| Formula | Symmetry | Case | Functional | Remark | Result | observed |
|---|---|---|---|---|---|---|
| Ba2SrPd6Sn3 | C2/m | - | DFT (r2SCAN) | - | polycrystalline longitudinal elastic wave velocity vl 3.526 km/s; S-wave velocity of the polycrystalline material 1.801 km/s; θD^el 204.5 K | - |
| MoNi2Al | P4/mmm | - | DFT (LDA) | - | density of states N(E) averaged over approximately EF ± 0.2 eV 0.757 states/eV per atom; average Fermi velocity 3.941 10⁵ m/s | - |
| InSb2 | P-3m1 | - | MS2 | - | average volume per atom 27.6 A^3/atom | - |
| VRh | P2/m | -1% biaxial strain in the (001) plane | DFT (LDA) | - | density of states N(E) averaged over approximately EF ± 0.2 eV 0.695 states/eV per atom; total energy per atom referenced to zero strain 3.859 meV atom⁻¹; average in-plane stress (tensile positive) -5.249 GPa | - |
| NbWSiC3 | P3m1 | - | rev-vdW-DF2 | - | lowest zone-centre optic mode frequency (negative when imaginary) 82.26 cm⁻¹ | - |
| PtPdNi4 | F-43m | - | PBEsol+DMFT | - | largest paramagnetic-state d-shell local moment at long times 0.568 μB; max. instantaneous d moment 1.044 μB; quasiparticle mass renormalisation 2.970 | - |
| In6P3AsSb2 | P3m1 | -1% uniaxial strain along [1-100] | HISS | - | theoretical minimum vertical band gap 0.321 eV | - |
| ZrSiN2O | Cc | - | DFT (LDA) | - | formation energy per atom -2.07 eV/atom | - |
| In4PAsSb2 | Pmm2 | at 3 GPa | hybrid DFT (HSE06) | - | average volume per atom 29.3 A^3/atom | - |
| InGa2AlSb4 | P-42m | - | DFT (r2SCAN) | - | formation energy per atom -0.23 eV/atom | - |
| L12 VPt3 | - | +1% uniaxial strain along [111] | PET-OMat-S (machine-learned potential) | without LO-TO splitting | highest Γ-point phonon frequency 175 cm⁻¹ | - |
| Ti3HfZn4 | P4/mmm | - | DFT (r2SCAN) | - | formation energy per atom -0.23 eV/atom | - |
| CsBrF6 | R-3m | +2.25% biaxial strain in the (11-20) plane | HISS+SOC | - | average volume per atom 20.6 A^3/atom | unstrained CsBrF6 (R-3): volume = 17.48 Å³/atom (diffraction) |
| Hg2Zn2Se3S | C2 | - | DFT (r2SCAN) | - | formation energy per atom -0.56 eV/atom | - |
| K3AgBr3I | Cm | - | hybrid DFT (HSE06) | - | lowest zone-centre optic mode frequency (negative when imaginary) 35.05 cm⁻¹ | - |
| CaMn2O8 | P-3m1 | - | r2SCAN+D3(BJ) | - | formation energy per atom -1.65 eV/atom | - |